First-principles data

When MnO2 (rutile, P42/mnm) is measured, the ordered moment is 2.34 μB (for Mn, neutron scattering). PBE+U gives MnO₂ in Pa-3, No. 205 (antiferromagnetic order between adjacent (001) planes) a largest spin moment on one atom of 3.012 μB.
PBEsol gives MnHgSSe in P3m1, No. 156 (under 2 GPa) a largest spin moment on one atom of 4.222 μB.
When MnPS1.5Se1.5 (alloy, layered rhombohedral, MnPSe3 type, R-3) is measured, the ordered moment is 4.37 μB (for Mn, 15 K, neutron magnetic PDF). LDA+U gives Mn₂P₂S₃Se₃ in Cm, No. 8 a largest spin moment on one atom of 4.301 μB.
PBE+U predicts that GdCu₉Sn₄ in I4/mcm, No. 140 has a largest spin moment on one atom of 6.950 μB.
r2SCAN predicts that Ni₃ZnTa₂O₉ in P3c1, No. 158 has a largest spin moment on one atom of 1.680 μB.
PBE+U predicts that RbNa₂CoO₃ in Pmmn, No. 59 has a largest spin moment on one atom of 2.850 μB.
PBE+U gives NaTlMnO₄ in Cmcm, No. 63 a largest spin moment on one atom of 2.910 μB.
PBEsol predicts that LiBiCr₄O₈ in Imm2, No. 44 has a largest spin moment on one atom of 2.308 μB.
PBE+U predicts that Na₄TlMnO₄ in Pmn2₁, No. 31 has a largest spin moment on one atom of 3.800 μB.
RPBE gives Li4CuCoO4 in P2/m (+1% biaxial strain in the (001) plane) a largest spin moment on one atom of 1.076 μB.
Measurements on MnNiO3 (R-3) find an ordered moment of 2.2 μB (for Mn, neutron diffraction). PBE+U predicts that ilmenite-type MnNiO₃ has a largest spin moment on one atom of 3.050 μB.
PBE+U gives Lu₂GdNi₆Al₉ in P6/mmm, No. 191 a largest spin moment on one atom of 6.930 μB.
r2SCAN predicts that CdCo₂Zn₇O₁₀ in P3m1, No. 156 has a largest spin moment on one atom of 2.650 μB.
PBE gives La₃V₂B₃C₃ in P6₃/m, No. 176 a largest spin moment on one atom of 0.530 μB.
PBEsol predicts that spiroffite-type Co₂Te₃O₈ has a largest spin moment on one atom of 2.546 μB.
RPBE predicts that cubic RbNiF3 in Pm-3m (on the lattice of KNiF3) has a largest spin moment on one atom of 1.597 μB.
mBJ gives Sr2TiMnO6 in Fm-3m a largest spin moment on one atom of 2.582 μB.
r2SCAN gives Na4Ni2O5 in Fddd a largest spin moment on one atom of 0.700 μB.
r2SCAN predicts that Sr₂CoBi₂O₆ in Cmmm, No. 65 has a largest spin moment on one atom of 2.370 μB.
revTPSS predicts that CaFeOS in Cmc2₁, No. 36 (under 2 GPa) has a largest spin moment on one atom of 3.089 μB.
r2SCAN predicts that Rb₂YV₅O₁₅ in Cmmm, No. 65 has a largest spin moment on one atom of 0.000 μB.
In experiments on NiCO3 (R-3c), the ordered moment is 1.9 μB (for Ni, at 4.5 K, by neutron diffraction, on a powder). r2SCAN predicts that gaspéite (NiCO₃) (+1% [11-20] uniaxial strain) has a largest spin moment on one atom of 1.683 μB, an energy relative to the unstrained cell of 0.615 meV/atom and a uniaxial stress, positive in tension of 2.386 GPa.
When MnS (α, Fm-3m) at ambient pressure is measured, the ordered moment is 5 μB (for Mn, low temperature, neutron diffraction). LDA gives MnS in P6₃/mmc, No. 194 (under 2.5 GPa) a largest spin moment on one atom of 3.147 μB.
PBE predicts that CsCrP₂Te₇ in C2, No. 5 (-2% [100] uniaxial strain) has a largest spin moment on one atom of 2.840 μB, an energy relative to the unstrained cell of 1.442 meV/atom and a uniaxial stress, positive in tension of -0.562 GPa.
LDA predicts that FeNiO2 in C2/m (+1% uniaxial strain along [010]) has a largest spin moment on one atom of 3.167 μB.
PBE+D4 gives Na2CuF4 in P21/c (+3% uniaxial strain along [010]) a largest spin moment on one atom of 0.761 μB.
In the lab, Ba2FeF6 (I4/mmm) shows an ordered moment of 3.46 μB (for Fe, 4.2 K). PBE+U gives Ba₂FeF₆ in Cmce, No. 64 a largest spin moment on one atom of 3.770 μB.
HSE06 predicts that NdS in Fm-3m, No. 225 (+1.2% [001] uniaxial strain) has a largest spin moment on one atom of 3.044 μB.
PBE+U predicts that Li₃Cr₂O₅ in Cm, No. 8 has a largest spin moment on one atom of 2.890 μB.
r2SCAN predicts that Ca₆Y₂Cr₄O₁₅ in C2, No. 5 has a largest spin moment on one atom of 2.850 μB.
PBE gives YFe₂Co₂Ge₂ in Pnnm, No. 58 a largest spin moment on one atom of 2.330 μB.
PBE gives KGdSn2O6 in P4/mmm a largest spin moment on one atom of 6.916 μB.